1. orthorhombic HfBa₂F₈ (space group Pnma): HSE06 hybrid DFT theoretical E_g 9.20 eV
2. NaCrZrF7 (space group C2/m): r2SCAN+U theoretical E_g 2.15 eV
3. AgMo2O6 (space group P4/mmm): r2SCAN meta-GGA theoretical E_g 0.00 eV
4. Ti3CdH (space group Pm-3m): r2SCAN meta-GGA theoretical E_g 0.00 eV
5. rhombohedral SnPdF₆ (space group R3̄): HSE06 hybrid DFT theoretical E_g 4.10 eV
6. monoclinic VLa₂LiO₆ (space group P2₁/c): r2SCAN meta-GGA theoretical E_g 2.19 eV
7. orthorhombic NbO₂F (niobium dioxyfluoride) (space group Amm2): HSE06 hybrid DFT theoretical E_g 3.22 eV [observed: NbO2F (alloy, Pm-3m): band gap 3.2 eV]
8. tetragonal CrMo₂B₂ (space group P4/mbm): DFT (PBE) theoretical E_g 0.00 eV